DFT results

rhombohedral MoS2, 2D slab, N = 3 layers | PBE+D3(BJ) | energy of cleavage 0.55 J m⁻²
In3PAsSb(010) slab (Cm, monoclinic), d_slab = 6.6 Å | HSE06 | ionization potential (IP) 5.27 eV
AlTaO4(010) slab (C2/c, monoclinic), d_slab = 15.0 Å | PBE | ionization potential (IP) 7.04 eV
Hf3CoPd2Ge3 (Amm2, orthorhombic) | PBE | average volume per atom 16.5 Å³ per atom
Mn2VPO7 (Cm) | PBE+U | magnetization M 0.91 μB per atom
SnGeSi6C8 (Cm, monoclinic) | LAK | hole effective mass mh* harmonically averaged over directions 0.562 m_0
3R-MoSe2 (R3m), sheet, 2 layers | HSE06@PBE | calculated energy band gap 1.72 eV; vs measured: MoSe2 (3-layer polytype, R3m): optical gap = 1.51 eV (nanostructure, 2 layers, photoluminescence)
Bi2InSbTe6 (Cm, monoclinic) | LDA (remark: doubtful: it includes the strain energy of another functional's geometry) | formation energy -0.18 eV atom⁻¹